crystal  symmetry  case  functional  remark  result  measured
AsGa₆N₂Sb₃  P1  -  PET-OMAD-S (machine-learned potential)  -  polycrystalline shear wave velocity 2.588 km/s; Debye temperature (elastic) 312.9 K  -
K2SICl3Br2  Fmm2  -  r2SCAN  -  lowest zone-center optical phonon frequency (negative if imaginary) -38.77 cm-1; average high-frequency dielectric constant 4.316; zero-frequency electronic refractive index (directional average) 2.077  -
N  Cmcm  -  rev-vdW-DF2  doubtful: two programs disagree under rev-vdW-DF2  atomic volume 21.3 Å3/atom  -
Hf3ZrTa2Nb2Ge4  C2  -  r2SCAN  -  atomic volume 18.3 Å3/atom  -
Co₃Pt₃Ru₃TaV₂  P-1  -  LDA  doubtful: it includes the strain energy of another functional's geometry  ΔH_f -0.34 eV/atom  -
8H-SZn  -  (10-10)-plane biaxial strain: -3.6%  HSE06  -  calculated minimum direct energy gap 3.352 eV; energy relative to the unstrained structure 22.45 meV atom⁻¹; mean in-plane stress (negative in compression) -5.093 GPa  unstrained SZn (8H, P63mc): band gap = 3.83 eV
CoGeMn₂  F-43m  -  PBEsol  doubtful  total magnetic moment per atom 0.75 Bohr magnetons per atom  saturation moment per atom = 0.7475 μB (polycrystal, 5 K, SQUID)
InSbSn  P6₃mc  [0001] axis strained uniaxially by +1.2%  PET-OMAD-S (machine-learned potential)  -  lowest zone-center optical phonon frequency (negative if imaginary) 47.55 cm-1  -
ordered HgSe₀.₂₅Te₀.₇₅  Pmm2  -  HSE06  -  ΔH_f -0.28 eV/atom  -
Fe₂Ga₂S₅  P-3m1  -  r2SCAN  not the ground state  maximum spin magnetic moment on a single atom 3.480 μB  -
AgGaTi₆  P-6m2  -  LDA  doubtful: the average over energy may be far from the value at the Fermi level itself, and can even change the other way  DOS near E_F (about ±0.2 eV) 1.508 states/eV per atom  -
ordered Hg₀.₂₅Zn₀.₇₅S₀.₅Te₀.₅  R3m  -  LDA  -  ΔH_f -0.48 eV/atom  -
AuPt₂Zn₅  I4/mmm  -  r2SCAN  -  ΔH_f -0.37 eV/atom  -
2H-NbSe₂  -  -  HISS  -  DOS near E_F (about ±0.2 eV) 0.747 states/eV per atom  -
Fe₃Ge  Fm-3m  [111] axis strained uniaxially by -2.4%  PBEsol+SOC  -  DOS near E_F (about ±0.2 eV) 0.856 states/eV per atom; maximum spin magnetic moment on a single atom 2.543 μB; largest single-atom μ_orb (magnitude) 0.050 μB  unstrained Fe3Ge (Pm-3m): ordered moment = 2.2 μB (for Fe, by magnetisation measurements)
Cs₃Po₂Se₂Ta  Fmm2  -  PBEsol+SOC  doubtful: it includes the strain energy of another functional's geometry  ΔH_f -0.79 eV/atom  -
InSc  P4/mmm  -  PBEsol+SOC  doubtful  average band velocity magnitude at E_F 2.860 10⁵ m/s  -
PbSeSn₄Te₄  I4mm  (100)-plane biaxial strain: +3%  MACE-MPA-0 (machine-learned potential)  -  atomic volume 33.6 Å3/atom  -
CHf₃N₂Ti  I4mm  -  MACE-MPA-0 (machine-learned potential)  -  arithmetic mean of the Voigt and Reuss shear moduli 140.9 GPa; VRH-averaged elastic modulus E 351.3 GPa; elastic constant C11 432.9 GPa; elastic constant C12 128.3 GPa; elastic constant C13 137.5 GPa; elastic constant C33 407.3 GPa  -
MgO₆SnTe  P312  -  PBEsol  -  arithmetic mean of the Voigt and Reuss shear moduli 59.15 GPa; VRH-averaged elastic modulus E 151.8 GPa; elastic constant C11 266.0 GPa; elastic constant C12 121.7 GPa; elastic constant C13 56.03 GPa  -
C₄NbTi₇  R3m  -  r2SCAN  doubtful  room-temperature resistivity 70.5 μΩ cm  -
ordered Cd₀.₅Hg₀.₅Se₀.₂₅Te₀.₇₅  Pmm2  -  PET-OMat-S (machine-learned potential)  -  atomic volume 35.0 Å3/atom  -
VIr2Rh  P4/mmm  +2% biaxial strain in the (110) plane, other dimensions held  r²SCAN+SOC  -  DOS near E_F (about ±0.2 eV) 0.526 states/eV per atom; average band velocity magnitude at E_F 4.787 10⁵ m/s; energy relative to the unstrained structure 25.50 meV atom⁻¹; mean in-plane stress (negative in compression) 14.13 GPa  -
NaS₂Sn  R-3m  -  PBEsol  -  ΔH_f -0.75 eV/atom  -
F₄SbTl  C2  (001)-plane biaxial strain: +1%  HSE06  -  a 7.946 angstrom; cell length b 5.299 angstrom; unit-cell edge length c 6.573 angstrom; D_calc 5.026 g/cc; average distance from each atom to its closest neighbor 2.111 angstrom; minimum first-shell distance around F 1.942 angstrom  -
Te₂Ti  P6₃/mmc  -  r²SCAN+rVV10  -  lowest zone-center optical phonon frequency (negative if imaginary) 25.91 cm-1  -
BaSnAs  P21/m  -  HISS  -  atomic volume 32.5 Å3/atom  -
MgMoN2  P63/mmc  at 3 GPa  B3PW91  -  calculated bandgap energy 1.74 eV  -
Cr₂MnTi  F-43m  -  BEEF-vdW  without LO-TO splitting  highest Γ-point phonon frequency 320 cm-1  -
MoPdTiZr  F-43m  in the ZrTiMoCu lattice  r²SCAN+D3(BJ)-ATM  -  DOS near E_F (about ±0.2 eV) 0.435 states/eV per atom; average band velocity magnitude at E_F 3.956 10⁵ m/s; direction-averaged ω_p 3.611 eV; direction-averaged resistivity scaling figure of merit (ρ_0λ) 17.19 10⁻¹⁶ Ω m²  -
AuCa₂CuP₂  P-6m2  (10-10)-plane biaxial strain: +1%  v2-sregTM  -  DOS near E_F (about ±0.2 eV) 0.214 states/eV per atom  -
Nb₃V  Cmcm  -  HISS  -  calculated bandgap energy 0.00 eV  -